Ga3AlAs4 in Pm was studied in PET-OMat-S (machine-learned potential), where its ΔEf equals -0.36 eV per atom.
Within GGA-PBEsol, Sc3AlN4 in Pm-3m is found to have a ΔEf of -1.80 eV per atom.
Within DFT-LDA, Mg3Se2S in Cmc21 is found to have a ΔEf of -1.36 eV per atom.
Bi2Sb2S3Te3 in Cm was studied in PET-OMAD-S+D3(BJ) (machine-learned potential), where its ΔEf equals -0.26 eV per atom.
Within PBEsol+D3(BJ), Mg3CdHg2Zn2Te8 in C2 is found to have a ΔEf of -0.34 eV per atom.
Ge3Sn2SiN8 in Pm was studied in r²SCAN, where its ΔEf equals -0.17 eV per atom.
Within DFT-LDA, CrWB2 in Amm2 is found to have a ΔEf of -0.48 eV per atom.
NaAgF2 in Pm was studied in GGA-PBE (remark: doubtful: it includes the strain energy of another functional's geometry), where its ΔEf equals -1.80 eV per atom.
Experiment gives Cu3AsS4 (Pmn21) a formation enthalpy of -0.2231 eV/atom (powder, 298 K, EMF). enargite Cu3AsS4 was studied in GGA-PBE, where its ΔEf equals -0.21 eV per atom.
Within vdW-DF-cx, lanthanum nickel carbide in Amm2 (remark: doubtful: it includes the strain energy of another functional's geometry) is found to have a ΔEf of -0.29 eV per atom.
Within GGA-PBE, GeSn2N4 in R3m is found to have a ΔEf of 0.27 eV per atom.
CdZnGeO4 in Pmma was studied in GGA-PBE, where its ΔEf equals -1.34 eV per atom.
Within MACE-MPA-0 (machine-learned potential), Cd3SSe2 in R3 is found to have a ΔEf of -0.64 eV per atom.
CdZn2SSe2 in Cm was studied in GGA-PBEsol (remark: doubtful: it includes the strain energy of another functional's geometry), where its ΔEf equals -0.65 eV per atom.
Ti5AlI2 in I4/mmm was studied in PBE+D3(BJ), where its ΔEf equals -0.42 eV per atom.
Within GGA-PBE, MgZnSnO4 in Pmc21 is found to have a ΔEf of -1.84 eV per atom.
Within GGA-PBEsol, ZnCd3P8 in C222 is found to have a ΔEf of -0.12 eV per atom.
Mg2SeTe in Pmn21 was studied in PET-MAD-S 1.6 (machine-learned potential), where its ΔEf equals -1.26 eV per atom.
Within PBE+D3(BJ), a sheet of InGaSe2 in P-3m1 (1-layer slab) is found to have a ΔEf of -0.43 eV per atom.
Within optB88-vdW, Ti6VW3Si6 in P312 is found to have a ΔEf of -0.52 eV per atom.
Ti2SnN3Br in P4/mmm was studied in PET-OMat-S (machine-learned potential), where its ΔEf equals -0.65 eV per atom.
MgCd4HgSe4S2 in Cm was studied in AM05, where its ΔEf equals -0.64 eV per atom.
Experimentally, BaSi2 (Pnma) has a formation enthalpy of -36.6 kcal/mol (298 K). Within PBE+D3, barium disilicide in P4332 (remark: doubtful: it includes the strain energy of another functional's geometry) is found to have a ΔEf of -0.36 eV per atom.
WMoSe4 in C2/m was studied in DFT-LDA (remark: doubtful: it includes the strain energy of another functional's geometry), where its ΔEf equals -0.67 eV per atom.